Computed values

With PBEsol, we obtain for Ni5Co4Fe2Mn (Pmmm, No. 47) a density of states N(E) averaged over approximately EF ± 0.4 eV of 1.042 states/eV per atom, a spin polarization near the Fermi level of -15.79 % and a largest on-site spin moment of 2.688 μB.

With PBE, we obtain for GaBP2 (P-4m2, No. 115) a G_Hill of 81.99 GPa, a modulus of elasticity (Hill average) of 196.5 GPa, a second-order elastic constant C11 of 222.1 GPa, a second-order elastic constant C12 of 30.31 GPa and a second-order elastic constant C13 of 64.62 GPa.

With PET-OMat-S (machine-learned potential), we obtain for MoNb2TiN4 (P2/m, No. 10) a V/N of 10.6 Å^3/atom.

With SevenNet-0 (machine-learned potential), we obtain for ordered Sn0.2Ge0.4Si0.4 (Cm, No. 8) a bulk modulus B of 57 GPa.

Calculations on CoIr7Sc4 (C2/m, No. 12) (+2.4% [001] uniaxial strain, lateral dimensions fixed) with PBEsol yield a ⟨dNN⟩ of 2.669 Å, a d_min(Sc–first shell) of 2.945 Å and a longest Sc–neighbour distance in the first coordination sphere of 3.214 Å.

With PBEsol, we obtain for MnPd2Co2 (R3m, No. 160) (biaxial ε∥ = -1.2%, (0001) plane) (remark: doubtful) a density of states N(E) averaged over approximately EF ± 0.2 eV of 1.187 states/eV per atom, a largest on-site spin moment of 3.209 μB and a strain energy Es of 4.303 meV atom⁻¹.

In experiments on unstrained TiBaO3 (tetragonal, P4mm), the smallest direct gap is 3.13 eV (single crystal, 298 K, from k^2 extrapolation, optical absorption edge). With HSE06, we obtain for TiBaO3 (Pm, No. 6) (biaxial ε∥ = +1.5%, (001) plane) a theoretical direct gap Eg,dir of 3.519 eV.

With MACE-MPA-0 (machine-learned potential), we obtain for BaNbAsO6 (P312) a lowest zone-centre optic mode frequency (negative when imaginary) of 70.19 cm^-1.

Calculations on Sn2CuCo (P-6m2, No. 187) with TPSS (remark: doubtful: it includes the strain energy of another functional's geometry) yield a formation energy from the elements of 0.00 eV per atom.

With AM05, we obtain for InAgSr2O4 (P4/mmm, No. 123) a formation energy from the elements of -1.82 eV per atom.

With MACE-MPA-0 (machine-learned potential), we obtain for PtTi3Si4 (Pm, No. 6) (biaxial ε∥ = -0.8%, (001) plane) a strain energy Es of 0.977 meV atom⁻¹ and a mean in-plane stress (negative in compression) of -1.206 GPa.

Calculations on SnPdAg2 (Pm, No. 6) (under biaxial strain of -1.5% in the (100) plane, other dimensions fixed) with r2SCAN yield a theoretical VBM–CBM gap of 0.00 eV.

With PW91, we obtain for Ga4Ti5 (P63/mcm, No. 193) (uniaxially strained by +3% along [0001]) a theoretical VBM–CBM gap of 0.00 eV.

With PBEsol, we obtain for AuNi7 (Fm-3m, No. 225) (under +1.5% shear between [110] and [001]) a net magnetization of 0.50 Bohr magnetons per atom.

Calculations on MgNaAs (P4/nmm, No. 129) (biaxial ε∥ = -1.2%, (001) plane) with SevenNet-0+D3(BJ) (machine-learned potential) (remark: without LO-TO splitting) yield a highest Γ-point phonon frequency of 286 cm^-1.

With PBEsol, we obtain for ordered AlP0.5As0.5 (R3m, No. 160) a direction-averaged hole mass mh (harmonic mean) of 0.268 m₀, a G_Hill of 42.16 GPa, a modulus of elasticity (Hill average) of 106.7 GPa, a second-order elastic constant C11 of 139.8 GPa and a second-order elastic constant C12 of 47.83 GPa.

Calculations on NiCoGeSi (Pmc21, No. 26) with PET-OMat-S (machine-learned potential) yield a V/N of 12.7 Å^3/atom.

With PBEsol, we obtain for Ga3InMg2O8 (R-3m, No. 166) an electron effective mass of 0.27 m₀.

With HSE03, we obtain for ReSeTe (P-3m1, No. 164) a largest on-site spin moment of 0.893 μB.

In experiments on LiHS (Ama2), the volume is 15.90 Å³/atom (diffraction). Calculations on LiHS (Ama2, No. 40) with AM05 yield a V/N of 16.1 Å^3/atom.

With PBEsol+SOC, we obtain for MoTaC2 (R-3m, No. 166) (at a pressure of 9 GPa) a density of states N(E) averaged over approximately EF ± 0.2 eV of 0.442 states/eV per atom and a mean Fermi velocity ⟨vF⟩ of 5.779 10⁵ m/s.

Calculations on Cu2ClF (P4/mmm) with SevenNet-l3i5 (machine-learned potential) (remark: doubtful: it relaxed to a cell whose proportions differ from the given one's by over 8%; without LO-TO splitting) yield a highest Γ-point phonon frequency of 364 cm^-1.

Calculations on Ta2LiKO6 (C2, No. 5) with PBEsol yield a theoretical direct gap Eg,dir of 4.343 eV.

With r²SCAN+SOC, we obtain for Cd3HgSTe3 (Pmm2) (remark: doubtful: it includes the strain energy of another functional's geometry) a formation energy from the elements of -0.49 eV per atom.